First-principles data

SbS (space group P-3m1) (+1.5% shear strain between [11-20] and [0001]) was studied in rVV10, where its energy difference ΔE with respect to the unstrained lattice equals 0.390 meV atom⁻¹ and its shear stress equals 0.338 GPa.
Within evGW0@r²SCAN, orthorhombic Mg3Hf2ZrIr3Al3 (space group Imm2, orthorhombic) is found to have a calculated band gap Eg of 1.56 eV.
InAl2NP2 (space group I-4m2) (+2.25% shear strain between [100] and [001]) was studied in r²SCAN, where its average nearest-neighbor distance equals 2.201 Å, its shortest center-to-vertex distance in the In coordination polyhedron equals 2.474 Å and its first-shell In bond distance (max.) equals 2.485 Å.
Within rSCAN, tetragonal Ta2W3IrAl2 (space group P4mm, tetragonal) (remark: doubtful: it includes the strain energy of another functional's geometry) is found to have a formation energy from the elements of -0.15 eV/atom.
orthorhombic ordered Ta0.5Nb0.5C (space group Pmmn, orthorhombic) was studied in PBEsol, where its incompressibility equals 332 GPa.
tetragonal gallium nitride (GaN) (space group P42/mnm, tetragonal) was studied in evGW@r²SCAN, where its calculated band gap Eg equals 3.48 eV. Measurements on GaN (P63mc) find a band gap of 3.39 eV (bulk).
Within PBEsol, cubic MnIn12 (space group Im-3, cubic) is found to have a density of 7.612 g/cm^3, an average nearest-neighbor distance of 3.067 Å, an a-axis lattice constant of 8.551 Å and a mean bond length between the In site and its 11 nearest neighbours of 3.194 Å.
Within PBEsol, rhombohedral In5N2P3 (space group R3m, rhombohedral) is found to have a shear modulus (VRH average) of 32.27 GPa, a Young's modulus (Voigt–Reuss–Hill average) of 85.37 GPa, an elastic constant C11 of 124.2 GPa, an elastic constant C12 of 55.48 GPa, an elastic constant C13 of 52.03 GPa and an elastic constant C33 of 158.2 GPa.
tetragonal Cs2MoOBr5 (space group I4mm, tetragonal) was studied in r²SCAN (remark: without LO-TO splitting), where its highest phonon wavenumber at q = 0 (without LO–TO splitting) equals 978 cm-1.
Within r²SCAN, Cu3Au-type MnPt3 (biaxially strained by -0.8% in the (110) plane) is found to have a mean atomic volume of 14.8 Å3/atom. Measurements on unstrained MnPt3 (Pm-3m) find a volume of 14.80 Å³/atom (diffraction).
Within r²SCAN, rhombohedral Ag3InSnBi (space group R3, rhombohedral) (remark: without LO-TO splitting) is found to have a highest phonon wavenumber at q = 0 (without LO–TO splitting) of 186 cm-1.
AgInGe2O6 (space group R3) was studied in SCAN+rVV10 (remark: doubtful: it includes the strain energy of another functional's geometry), where its formation energy from the elements equals -1.48 eV/atom.